RPBE gives alpha-GeTe (R3m) (+1.2% uniaxial strain along [0001]) a theoretical band gap of 0.62 eV. As measured, unstrained GeTe (distorted rock salt, R3m) has a band gap of 0.6 eV.

HSE06@PBE predicts that MgZnO2 (P3m1) (-3% uniaxial strain along [0001], other dimensions held) has a theoretical band gap of 3.71 eV. In the lab, Mg0.5Zn0.5O (alloy) shows a band gap of 4.5 eV (film, metastable solid solution).

DFT-LDA gives TiO2 (Pnma, orthorhombic) a theoretical band gap of 2.83 eV. Experimentally, TiO2 (phase not stated) has a band gap of 3.1 eV (approximate).

HSE06@PBE gives ordered In0.125Ga0.875Se0.875S0.125 (P3m1, trigonal) (+0.75% shear strain between [1-100] and [0001]) a theoretical band gap of 1.61 eV.

HSE03 gives a 2D sheet of Ge2PBr (+1% biaxial strain in its plane) a theoretical band gap of 1.57 eV.

DFT (PBE) gives PbCaF4 (P4/mmm, tetragonal) a theoretical band gap of 4.50 eV.

DFT (PBEsol) gives ordered W0.5Mo0.5GeSi (Cm, monoclinic) (+1% biaxial strain in the (001) plane) a theoretical band gap of 0.00 eV.

DFT (PBEsol) gives InAlN2 (P3m1) a theoretical band gap of 0.69 eV. Measurements on Al0.5In0.5N (alloy, wurtzite, P63mc) find an optical gap of 2.56 eV (film, sputtered on sapphire, degenerate n-type 10^20-10^21 cm-3, Burstein-Moss shifted).

GW (G0W0@LDA) predicts that InAl2As3 (P3m1) has a theoretical band gap of 1.18 eV.

r2SCAN meta-GGA gives Sn4Ni3Au (C2/m, monoclinic) a theoretical band gap of 0.00 eV.

DFT (PBE) predicts that ZrHf2O6 (I4/mmm, tetragonal) (at 4 GPa) has a theoretical band gap of 3.57 eV.

HSE06@PBE predicts that HgCd6PbSe8 (Pm, monoclinic) (+1% biaxial strain in the (001) plane) has a theoretical band gap of 0.79 eV.

revPBE gives HfVCN (R3m, rhombohedral) (-1.5% biaxial strain in the (0001) plane) a theoretical band gap of 0.00 eV.

DFT-LDA gives Cr5TaN6 (Cm, monoclinic) (no spin) a theoretical band gap of 0.00 eV.

AM05 predicts that NbTiBa2O6 (P4/mmm, tetragonal) (at 7.5 GPa) has a theoretical band gap of 0.00 eV.

DFT-LDA gives HfO2 (P42/nmc) (+2% uniaxial strain along [001], other dimensions held) a theoretical band gap of 4.48 eV. Experiment gives unstrained HfO2 (phase not stated) a band gap of 5.5 eV (approximate).

DFT (PBEsol) predicts that In2PAs (P-4m2) (remark: doubtful: so small a gap may close between the k-points) has a theoretical band gap of 0.08 eV.

DFT (PBEsol) predicts that half-Heusler SnPtTi (F-43m, cubic) has a theoretical band gap of 0.81 eV.

WC gives B1 CaO (at 12 GPa) a theoretical band gap of 3.42 eV. As measured, CaO (Fm-3m) at ambient pressure has a band gap of 7.0 eV.

revTPSS gives SnSi2O6 (C2, monoclinic) a theoretical band gap of 3.37 eV.

GW (G0W0@PBE) predicts that MgGeN2 (P3m1, trigonal) (+1% biaxial strain in the (0001) plane) has a theoretical band gap of 0.84 eV. When MgGeN2 (Pna21) is measured, the band gap is 4.28 eV (film, optical transmittance).

WC gives rock-salt ScN (Fm-3m, cubic) (+1.2% biaxial strain in the (001) plane) a theoretical band gap of 0.00 eV. As measured, unstrained ScN (rock salt, Fm-3m) has a band gap of 1.2 eV (ARPES).

DFT (PBE) gives B3 AlP (+2.25% shear strain between [110] and [001]) a theoretical band gap of 1.50 eV. As measured, unstrained AlP (sphalerite, F-43m) has a band gap of 2.5 eV (298 K).

HSE06 hybrid DFT predicts that FeNa2O4 (Cmcm, orthorhombic) (spins ferromagnetic) has a theoretical band gap of 2.75 eV.

DFT (PBE) gives Sn2PbSrO6 (I-42m, tetragonal) (-1% uniaxial strain along [001]) a theoretical band gap of 1.40 eV.

HSEsol predicts that ordered Lu2In2Al0.5Ga0.5N5 (Pm, monoclinic) (on the lattice of Sc4In4AlGaN10) has a theoretical band gap of 2.94 eV.

WC predicts that Ga2AlAs3 (P3m1) has a theoretical band gap of 0.40 eV.

PW91 predicts that NbZr2N3 (C2/c, monoclinic) has a theoretical band gap of 0.00 eV.

HSE06 hybrid DFT gives AlN (F-43m) a theoretical band gap of 4.57 eV. In experiments on it, the band gap is 5.34 eV (zincblende).

DFT (PBE) predicts that a 2D sheet of FeV2O6 has a theoretical band gap of 0.00 eV.

DFT-LDA gives BiLiGe2O6 (P4/mmm, tetragonal) (at 12 GPa) a theoretical band gap of 1.04 eV.

DFT (PBE) predicts that AgLi7O4 (P-43m, cubic) has a theoretical band gap of 2.41 eV.